Comparing methods with experiment: net moment

CaCu5-type YbNi5. Measurements give 0.6 μB (saturation moment per atom, CaCu5 type, along c, saturation moment per rare earth ion, Ni non-magnetic). Calculations give 0.462 μB/atom with DFT (r2SCAN).

hexagonal DyH3O3. Measurements give 1.37 μB/atom (along c, by magnetisation measurements, on a single crystal) and 1.371 μB (saturation moment per atom, single crystal, along c, saturation magnetization in fields up to 14 kG). Calculations give 0.714 μB/atom with DFT (r2SCAN) and 0.714 μB/atom with DFT (PBE).

CeCuGe (P63/mmc). In the lab it is 0.4 μB (saturation moment per atom, powder, 4.2 K, magnetization to 35 T extrapolated to zero field). Calculations give 0.294 μB/atom with PBEsol+SOC, 0.323 μB/atom with DFT (PBE), 0.341 μB/atom with hybrid DFT (HSE06), 0.311 μB/atom with DFT (PBEsol) and 0.343 μB/atom with DFT (r2SCAN).

PuPt (Cmcm). Experiment gives 0.11 μB (saturation moment per atom, magnetisation) and 0.1 μB (saturation moment per atom, CrB type, approximate, magnetization). Calculations give 0 μB/atom with DFT (r2SCAN), 2.686 μB/atom with DFT (PBEsol), 2.607 μB/atom with DFT (LDA), 2.673 μB/atom with hybrid DFT (HSE06) and 2.652 μB/atom with LDA (VWN).

Ba2NiReO6 (Fm-3m). Experiment gives 0.1 μB (saturation moment per atom). Calculations give 0.212 μB/atom with DFT (PBEsol), 0.3 μB/atom with hybrid DFT (HSE06), 0.3 μB/atom with DFT (r2SCAN), 0.168 μB/atom with DFT (LDA) and 0.3 μB/atom with r2SCAN+U.

K3Gd(PO4)2 (P21/m). Measurements give 0.4807 μB (saturation moment per atom, powder, in a saturating field, 1.8 K, saturation of M(H) up to 7 T). Calculations give 0.5 μB/atom with PBE+U and 0.5 μB/atom with DFT (r2SCAN).

SmRuSi (P4/nmm). In the lab it is 0.05 μB (saturation moment per atom, magnetization). Calculations give 2.001 μB/atom with LDA (VWN), 2.063 μB/atom with DFT (LDA), 2.014 μB/atom with TPSS, 2.02 μB/atom with DFT (PBEsol) and 2.025 μB/atom with DFT (PBE).

CuAl2-type Fe2B. Measurements give 1.27 μB (saturation moment per atom, extrapolated to 0 K) and 1.28 μB (saturation moment per atom, Al2Cu type, bulk magnetic measurements). Calculations give 1.547 μB/atom with DFT (r2SCAN), 1.043 μB/atom with DFT (LDA), 1.22 μB/atom with DFT (PBE), 1.667 μB/atom with PBE0 and 1.776 μB/atom with HSE03.

Co2MnSn (Fm-3m). In the lab it is 1.27 μB (saturation moment per atom), 1.26 μB/atom (at 5 K, by SQUID magnetometry, on a polycrystal), 1.25 μB (saturation moment per atom, L2_1 Heusler, magnetic measurements) and 1.225 μB (saturation moment per atom, polycrystal, 4.2 K, magnetisation at 70 kOe). Calculations give 1.26 μB/atom with DFT (PBE), 1.254 μB/atom with DFT (PBEsol), 1.252 μB/atom with DFT (LDA), 1.493 μB/atom with HSEsol and 1.303 μB/atom with r2SCAN+SOC.

Mn2CoSn (F-43m). Experiment gives 0.745 μB (saturation moment per atom, polycrystal, 5 K, SQUID). Calculations give 2.256 μB/atom with SCAN, 1.807 μB/atom with DFT (PBEsol), 2.255 μB/atom with hybrid DFT (HSE06), 1.867 μB/atom with DFT (PBE) and 2.075 μB/atom with DFT (r2SCAN).

L21 Co2NbGa. In the lab it is 0.347 μB (saturation moment per atom, L2_1), 0.3475 μB (saturation moment per atom), 0.4475 μB (saturation moment per atom, 10 K, magnetization) and 0.4525 μB (saturation moment per atom, 5 K, SQUID magnetometry). Calculations give 0.5 μB/atom with BEEF-vdW, 0.5 μB/atom with r2SCAN+SOC, 0.413 μB/atom with DFT (LDA), 0.5 μB/atom with DFT (PBE) and 0.526 μB/atom with hybrid DFT (HSE06).

Ba4CoRe2O12 (R-3m). Experiment gives 0.08421 μB (saturation moment per atom, powder, 1.8 K, SQUID saturation magnetization). Calculations give 0.158 μB/atom with r2SCAN+U, 0.158 μB/atom with PBE+U and 0.158 μB/atom with DFT (r2SCAN).

Mn5Ge3 (P63/mcm). Measurements give 1.56 μB (saturation moment per atom, Mn5Si3 type) and 1.62 μB/atom (on a bulk sample). Calculations give 1.919 μB/atom with DFT (r2SCAN), 1.704 μB/atom with WC, 1.664 μB/atom with AM05, 1.659 μB/atom with DFT (PBEsol) and 1.653 μB/atom with DFT (PBE).

L21 Pd2MnGe. In the lab it is 0.8 μB (saturation moment per atom, L2_1, additional phase present). Calculations give 1.135 μB/atom with hybrid DFT (HSE06), 1.036 μB/atom with DFT (PBE), 1.001 μB/atom with DFT (LDA), 1.085 μB/atom with DFT (r2SCAN) and 1.013 μB/atom with DFT (PBEsol).

C14 FeBe2 (P63/mmc). In the lab it is 0.6467 μB (saturation moment per atom, 5 K, magnetization). Calculations give 0.572 μB/atom with PW91, 0.571 μB/atom with DFT (PBEsol), 0.707 μB/atom with DFT (r2SCAN), 0.6 μB/atom with DFT (PBE) and 0.697 μB/atom with SCAN.

Y3Co8Sn4 (P63mc). Experiment gives 0.1693 μB (saturation moment per atom, polycrystal, 2 K, isothermal magnetisation). Calculations give 0 μB/atom with DFT (r2SCAN) and 0.491 μB/atom with DFT (PBE).